Simulation summary

We ran PBE+D3(BJ) on Al3B5P8 [P3m1] and found that its formation energy from the elements is 0.04 eV per atom.
We ran HSE06@PBE on orthorhombic ditantalum pentoxide (Ta2O5) [Cmmm, #65] (+1.6% biaxial strain in (001), no Poisson relaxation) and found that its calculated direct band gap is 4.586 eV. When unstrained Ta2O5 (Amm2) is measured, the band gap is 4.0 eV (powder, diffuse reflectance).